DFT results

Sc$_2$NH$_2$ (P$\bar{3}$m1, No. 164) / r²SCAN / shear modulus 108 GPa / Young's modulus 259 GPa
Li$_2$Al$_4$NbVN$_8$ (P2$_1$, No. 4) / r²SCAN / shear modulus 78 GPa / Young's modulus 198 GPa
ScGa(BO$_3$)$_2$ (R$\bar{3}$, No. 148) / r²SCAN / shear modulus 100 GPa / Young's modulus 257 GPa
Ti$_2$CN (I4$_1$/amd, No. 141) / r²SCAN / shear modulus 213 GPa / Young's modulus 510 GPa; vs expt.: Ti2CN (alloy, Fm-3m): Young's modulus = 430 GPa (sound velocity)